We ran RPA@r²SCAN on NbMoInC (P-3m1) and found that its energy of formation is -0.28 eV per atom.
When AlVO4 (I4_1/amd) is calculated with r2SCAN meta-GGA (remark: doubtful), the mean electron mass is 2.87 electron masses.
We ran DFT-LDA on Ba2BiTaO6 (C2/m) (+1.5% equibiaxial strain in (010)) and found that its calculated band gap is 2.36 eV. When Ba2BiTaO6 (R-3) is measured, the band gap is 3.2 eV (film, 40 nm, optical absorption).
We ran HSE06 hybrid DFT on La4BiSbSe2 (P2/m) and found that its calculated band gap is 0.00 eV.
We ran DFT-LDA on FeCu2Ga (P4/mmm) and found that its bulk modulus is 191 GPa.
We ran DFT (PBEsol) on Sn3GeTe4 (P2/c) (+1.5% uniaxial strain along [001]) and found that its energy relative to the unstrained cell is 0.753 meV/atom and its uniaxial stress, positive in tension is 0.669 GPa.
When La3Mn2N3P2 (I4/mmm) is calculated with HISS, the volume is 15.6 Å³ per atom.
We ran DFT (PBEsol) on Na2LiCa6N3Te3 (C2/m) (remark: doubtful: the gap is so narrow that the bands may be crossed or inverted) and found that its calculated band gap is 0.12 eV.
We ran DFT (PBEsol) on CoCuAs (F-43m) and found that its bulk modulus is 157 GPa.
We ran SCAN on CuIn2Bi (R3m) (external pressure of 6 GPa) and found that its density of states within about 0.2 eV of the Fermi level is 0.389 states/eV per atom and its mean Fermi velocity is 9.834 10⁵ m/s.
We ran vdW-DF3-opt1 on Ga3AlPBi3 (Pmm2) and found that its density of states within about 0.2 eV of the Fermi level is 0.081 states/eV per atom.
We ran r2SCAN meta-GGA on AgNiIn2 (P3m1) (at 8 GPa) (remark: doubtful: the k-mesh, or the interpolation on it, may be too coarse) and found that its density of states within about 0.2 eV of the Fermi level is 0.450 states/eV per atom and its mean Fermi velocity is 6.363 10⁵ m/s.
We ran r2SCAN meta-GGA on V2C (P-3m1) (remark: doubtful) and found that its density is 5.848 g/cm³. As measured, V2C (P-3m1) has a density of 5.75 g/cm³ (Mo2C type, x-ray).
When KPbCoH6 (Cm) is calculated with MACE-MPA-0 (machine-learned potential), the energy of formation is -0.07 eV per atom.
When Cd5Zn2Se2Te5 (R3m) is calculated with HSE06 hybrid DFT, the calculated band gap is 1.08 eV.
We ran PET-OMat-S (machine-learned potential) on Ta5C4N (R-3m) and found that its bulk modulus is 308 GPa.